r²SCAN predicts that CaRu₂BPb₂ (space group P4/mmm, tetragonal) (on the lattice of CaRu2BGe2) has a computed band-gap energy of 0.00 eV.
r²SCAN predicts that Zr₄Hg intermetallic (space group C2/m, monoclinic) has a Hg-site bond length averaged over the 10 nearest neighbours of 3.104 angstrom.
LDA gives BaSrPt intermetallic (space group P4/nmm, tetragonal) a computed band-gap energy of 0.00 eV.
GGA-PBEsol gives InAl3O6 (space group C2/m) an εs of 10.5.
MACE-MPA-0+D3(BJ) (machine-learned potential) predicts that IBr₃ (space group P-1, triclinic) (at 2 GPa) has an average volume per atom of 32.0 A^3/atom.
GGA-PBEsol predicts that Na₈AgAuBr₆ (sodium silver gold bromide) (space group Immm, orthorhombic) has an average volume per atom of 26.4 A^3/atom.
r2SCAN+rVV10 gives ZrWSe₃Te (space group P-3m1, trigonal) a D(E) averaged from about 0.4 eV below to about 0.4 eV above EF of 0.235 states/eV per atom.
HISS predicts that cubic BaZrO3 (space group Pm-3m) (-3% biaxial strain in the (110) plane, other dimensions held) has a computed direct band gap of 5.763 eV and a harmonic mean of the directional hole effective masses of 1.156 m₀. Experimentally, unstrained BaZrO3 (cubic perovskite, Pm-3m) has a smallest direct gap of 4.86 eV (UV-visible transmittance).